BiLiSr in Pnma, no. 62 by r2SCAN -> formation enthalpy -1.01 eV/atom
K$_{3}$O$_{6}$Sc in P6$_{3}$/m, no. 176 by r2SCAN -> magnetic moment per atom 0.00 μ_B/atom
GdO$_{6}$Ra$_{2}$W in P6$_{3}$/mmc, no. 194 by HSE06 -> magnetic moment per atom 0.00 μ_B/atom
In$_{2}$Mn$_{3}$O$_{12}$Te in C2, no. 5 by r2SCAN -> site magnetic moment (max.) 2.45 μB, saturation magnetisation μ_0M_s 0.18 T, energy gain of the FM state over the most stable alternative spin configuration -4 meV per magnetic atom
BCMoTi in Cmcm, no. 63 by PBE -> shear modulus G 177 GPa, tensile modulus 435 GPa
LiO$_{6}$TaU in P312, no. 149 by r2SCAN -> calculated E$_{g}$ 2.25 eV
Cs2PtI6 in Fm-3m, gap: HSE06, wavelength: 589, thickness: 500 by HSE06, changed by as much as spin-orbit coupling changes PBE's -> calculated energy gap including spin-orbit interaction 1.08 eV; vs measured: band gap 1.3 eV (powder, experimental gap)
Ca$_{3}$H$_{2}$Si in Pnma, no. 62 by evGW0 -> calculated E$_{g}$ 1.32 eV